At the r2SCAN level, La2 O5 Zn2 (Pnma) shows an electron m* (∥ b) of 0.45 m₀, an electron effective mass along a of 0.47 m₀ and an electron effective mass along c of 0.51 m₀. According to r2SCAN+U, As1 Cr1 O4 (Imma) has a shear modulus μ of 63.7 GPa, a tensile modulus of 159 GPa, a Poisson ratio of 0.24, a D$_{calc}$ of 4.13 g/cm^3, a bulk modulus B of 102 GPa and a universal anisotropy index A^U of 0.35. According to r2SCAN, AcBiV2O8 (I-4m2) has a formation energy relative to the convex hull of 20 meV atom⁻¹, an E$_{coh}$ per atom of 5.84 eV atom⁻¹, a D$_{calc}$ of 6.00 g/cm^3 and a formation energy with SOC of -2.635 eV atom⁻¹. At the r2SCAN level, Al2 Au2 Ba1 (C2/c) shows a C44 of 24.3 GPa, a C55 of 25.1 GPa, a C66 of 39.6 GPa, a C15 of -1.4 GPa, a C25 of 5.6 GPa and a C35 of 2.3 GPa. At the r2SCAN level, Ag2 Br1 F2 (Immm) shows a CIELAB lightness of 76, a CIE a* of -7, a CIE 1976 b* coordinate of 29 and a C* value in CIELAB color space of 30. According to r2SCAN, Ca4IrIn (P-1) has a shortest Ir–Ir distance of 2.62 Å, a d$_{NN}$(Ca–Ir) of 2.89 Å and a d$_{NN}$(Ca–In) of 3.29 Å. At the r2SCAN level, Rh3 Sc1 (P6$_3$/mmc) shows a volume of 14.9 A^3/atom. Measurements on Rh3 Sc1 (Pm-3m) find a volume of 14.81 Å³/atom (diffraction). According to HSE06, CsPuRuO6 (P-1) has a calculated band-gap energy of 1.51 eV. According to r2SCAN, Ge1 In2 Sr1 (P2$_1$/m) has a Drude plasma frequency of 2.98 eV, a square root of the mean-square Fermi velocity of 6.06 ×10⁵ m/s, a λ × ρ$_0$ of 37.1 ×10⁻¹⁶ Ω m², a smallest intraband plasma frequency of 1.69 eV, a highest plasma frequency ω$_p$ in any direction of 3.65 eV and a product of resistivity and electron mean free path along the most favourable axis of 26.1 ×10⁻¹⁶ Ω m². At the r2SCAN level, La5Ni2Si (I4/mcm) shows an interband part of Im ε(ω) at a photon energy of 3 eV of 12 and an interband part of Im ε(ω) at a photon energy of 5 eV of 5.7. According to r2SCAN+U, O4 Ti1 V1 (C222$_1$) has a formation energy relative to the convex hull of 30 meV atom⁻¹ and a D$_{calc}$ of 4.01 g/cm^3. At the r2SCAN level, Mo1 Ni2 Pt5 (Pbam) shows a principal EFG component V$_{zz}$ at the Mo site of 3.73 ×10²¹ V/m², a (V$_{xx}$ − V$_{yy}$)/V$_{zz}$ at the Mo site of 0.56, an absolute value of the nuclear quadrupole coupling constant of molybdenum of 1.98 MHz, a highest pure quadrupole resonance frequency of molybdenum of 0.565 MHz, a principal EFG component V$_{zz}$ at the Ni site of 1.72 ×10²¹ V/m² and a (V$_{xx}$ − V$_{yy}$)/V$_{zz}$ at the Ni site of 0.82. At the r2SCAN level, Au3 Ge2 Sb2 (C2/m) shows a bulk elastic modulus of 73 GPa. According to r2SCAN, C3 Si3 Ti2 V4 (C2/c) has an avg. Bader charge (Ti) of 1.53 e, an avg. Bader charge (V) of 1.24 e, an avg. Bader charge (Si) of -0.89 e and an avg. Bader charge (C) of -1.79 e. At the r2SCAN level, Ag1 Al2 Mg3 Y3 (P$\bar{6}$2m) shows an Y 4d PDOS at E$_F$ (states/eV/Y atom) of 0.71, an Ag 4d PDOS at E$_F$ (states/eV/Ag atom) of 0.022 and an Al 3p PDOS at E$_F$ (states/eV/Al atom) of 0.38. At the r2SCAN level, Al1 Ba2 H7 (C2/c) shows a principal EFG component V$_{zz}$ at the Al site of 0.62 ×10²¹ V/m², a (V$_{xx}$ − V$_{yy}$)/V$_{zz}$ at the Al site of 0.31, an absolute value of the nuclear quadrupole coupling constant of aluminum of 2.19 MHz and a highest pure quadrupole resonance frequency of aluminum of 0.646 MHz.